DFT results

GeSe (No. 63) by GLLB-SC => calculated band gap 0.9 eV [experimental value: GeSe (orthorhombic, Pnma): band gap 1.16 eV]
Ga<sub>4</sub>Al<sub>3</sub>As<sub>7</sub> (No. 8) by DFT (LDA) => calculated band gap 1.1 eV
trigonal Te, under uniaxial strain of -0.75% in the [11-20] direction by DFT-PBE => calculated band gap 0.2 eV [experimental value: unstrained Te (P3221): band gap 0.33 eV]
Ba2TiSnO6 (P4mm), +2% biaxial strain in the (001) plane by DFT-HSE06 => calculated band gap 3.4 eV
ordered Sn<sub>0.5</sub>Si<sub>0.5</sub>O<sub>2</sub> (No. 65), (010) plane strained biaxially by +1.5%, remaining dimensions unchanged by DFT-HSE06 => calculated band gap 3.3 eV
TiO<sub>2</sub> (No. 227) by PBE0 => calculated band gap 5.4 eV [experimental value: TiO2 (phase not stated): band gap 3.0 eV (298 K)]
NaAgH<sub>2</sub>O<sub>2</sub> (No. 28) by HSE06@PBE => calculated band gap 2.7 eV
Lu<sub>2</sub>ScAlO<sub>6</sub> (No. 87), at 16 GPa by DFT-PBEsol => calculated band gap 3.5 eV
wurtzite InP by r2SCAN+D4 => calculated band gap 1.2 eV [experimental value: InP (P63mc): band gap 1.42 eV (nanostructure, 300 K, photoluminescence)]
Ni4SiGe3 (Pm), +1.5% uniaxial strain along [100] by DFT-PBE => calculated band gap 0.0 eV
NbWSe<sub>2</sub>Te<sub>2</sub> (No. 156) by LDA (VWN) => calculated band gap 0.0 eV
CoNiGe<sub>2</sub>Si<sub>2</sub> (No. 166) by DFT-PBEsol => calculated band gap 0.0 eV
ScRuGe2 (Fm-3m) by r2SCAN+SOC => calculated band gap 0.0 eV
In<sub>4</sub>ScAlAs<sub>5</sub>N (No. 156) by DFT-HSE06 => calculated band gap 0.2 eV
Ag5Cl3I2 (Immm), +3% biaxial strain in the (001) plane, other dimensions held by HSE06@PBE => calculated band gap 1.9 eV
rhodochrosite (MnCO3) (R-3c), spins alternating (0001) planes by DFT-PBE => calculated band gap 2.4 eV